ZrSnO4 (Cmmm) (-3% biaxial strain in the (010) plane, other dimensions held) was studied in hybrid DFT (HSE06), where its calculated band gap equals 4.39 eV.
hexagonal Ti3Mg2O8 (P63mc) (uniaxial ε_[0001] = +1.5%, ε⊥ = 0) was studied in rigid-ion Morse (force field), where its energy relative to the unstrained cell equals 1.323 meV/atom and its uniaxial stress, positive in tension equals 2.493 GPa.
Within DFT (PBEsol), monoclinic ordered Sn0.1Ge0.8Si0.1 (Cm) (biaxial ε∥ = +1.5%, (001) plane) is found to have an energy relative to the unstrained cell of 4.174 meV/atom and a mean in-plane stress, positive in tension of 1.869 GPa.
Within DFT (PBE), tetragonal GePbCSn (P-4m2) (biaxial ε∥ = -2.4%, (001) plane) is found to have a mean in-plane stress, positive in tension of -1.969 GPa.
Within MACE-MPA-0 (machine-learned potential), orthorhombic InKOSe (Pmm2) (-1.2% uniaxial deformation along [100]) is found to have a volume of 26.1 Å³ per atom.
trigonal Al2GaY3N6 (P3m1) was studied in PET-OMat-S (machine-learned potential), where its volume equals 14.6 Å³ per atom.
Within DFT (LDA), CdHgSe2 (R3m) (-1% biaxial strain in the (0001) plane) is found to have an energy relative to the unstrained cell of 1.478 meV/atom and a mean in-plane stress, positive in tension of -0.841 GPa.
rhombohedral YbGeBiCl (R3m) was studied in rev-vdW-DF2, where its formation energy equals -1.03 eV per atom.
As measured, CsI (Pm-3m) has a band gap of 6.2 eV. Within hybrid DFT (HSE06), CsI (Fm-3m) is found to have a calculated smallest direct gap of 5.024 eV.
Within r2SCAN+rVV10, orthorhombic VZr2HfS8 (Amm2) (remark: doubtful: it includes the strain energy of another functional's geometry) is found to have a formation energy of -1.54 eV per atom.
trigonal ordered CdS0.5Se0.5 (P3m1) (at 2 gigapascals) was studied in DFT (PBEsol) (remark: without LO-TO splitting), where its highest zone-center phonon equals 277 cm⁻¹.
Within DFT (PBE), tetragonal Li2CaSiO4 (lithium calcium silicate) (I-42m) (at 10 gigapascals) is found to have an electron effective mass of 0.52 electron masses.
monoclinic Ti5ZrN6 (C2/m) was studied in DFT (PBE), where its lattice constant a equals 15.84 Å, its lattice constant b equals 3.053 Å, its lattice constant c equals 5.287 Å, its density equals 5.711 g/cm³, its mean distance to the nearest neighbour equals 2.124 Å and its β of the conventional cell equals 109.4 °.
Within revPBE, Ni2MnSi (Fm-3m) is found to have a bulk modulus of 174 GPa.
cubic Na2Te (sodium telluride) (Fm-3m) (+1.6% uniaxial deformation along [111]) was studied in DFT (PBE), where its energy relative to the unstrained cell equals 0.751 meV/atom and its uniaxial stress, positive in tension equals 0.456 GPa.
CuAgInSn (P3m1) (+3% biaxial strain in the (10-10) plane) was studied in DFT (PBEsol), where its volume equals 21.3 Å³ per atom.